Simulation summary

Pt5Cu2Ni (R-3m, rhombohedral) | BEEF-vdW | magnetic moment per atom: 0.2 Bohr magnetons per atom
SrPtMnGe2 (I-4m2, tetragonal) | vdW-DF | magnetic moment per atom: 0.6 Bohr magnetons per atom
CoAu3Ni3 (Imm2, orthorhombic) | HISS | magnetic moment per atom: 0.7 Bohr magnetons per atom
In2VF6 (C2/m, monoclinic), spins antiparallel between neighbouring (001) planes | hybrid DFT (HSE06) | magnetic moment per atom: 0.0 Bohr magnetons per atom
inverse Heusler Mn2CoGe (F-43m), -2.25% biaxial strain in the (001) plane | hybrid DFT (HSE06) (remark: doubtful: the run may have ended in a false, metastable or unconverged electronic or spin state) | magnetic moment per atom: 2.2 Bohr magnetons per atom [measured: unstrained Mn2CoGe (F-43m): saturation moment per atom = 0.7475 μB (polycrystal, 5 K, SQUID)]
AgFe2SbTe4 (Ama2) | r²SCAN+rVV10 (remark: not the ground state) | magnetic moment per atom: 1.0 Bohr magnetons per atom
MnCo3Pt2Ni2 (P-4m2, tetragonal), under 16 GPa pressure | DFT (r2SCAN) | magnetic moment per atom: 1.4 Bohr magnetons per atom
Fe7Pd (Pmmm, orthorhombic) | DFT-PBEsol | magnetic moment per atom: 2.2 Bohr magnetons per atom
PbMnCdF6 (P312, trigonal) | WC | magnetic moment per atom: 0.6 Bohr magnetons per atom
Nb2CoIrNi8 (P-4m2, tetragonal), ε_[100] = -0.8%, uniaxial | DFT (r2SCAN) | magnetic moment per atom: 0.3 Bohr magnetons per atom
CaCePd2As2 (Pmma) | OFR2 | magnetic moment per atom: 0.1 Bohr magnetons per atom
Ba2UCrO6 (P4/mmm), P4/mmm order with 33% unlike pairs | hybrid DFT (HSE06) | magnetic moment per atom: 0.4 Bohr magnetons per atom
Cr3Fe5 (Cmmm, orthorhombic), biaxially strained by +2% in the (001) plane, cell otherwise fixed | mBEEF (remark: doubtful) | magnetic moment per atom: 0.3 Bohr magnetons per atom
copper(I) hexafluoroantimonate (CuSbF6) (P3m1, trigonal) | rev-vdW-DF2 | magnetic moment per atom: 0.1 Bohr magnetons per atom
LaCoGe (P4/nmm, tetragonal), spins antiparallel between neighbouring (110) planes | DFT (r2SCAN) | magnetic moment per atom: 0.0 Bohr magnetons per atom
GdSnO (P4/nmm) | DFT (r2SCAN) | magnetic moment per atom: 2.3 Bohr magnetons per atom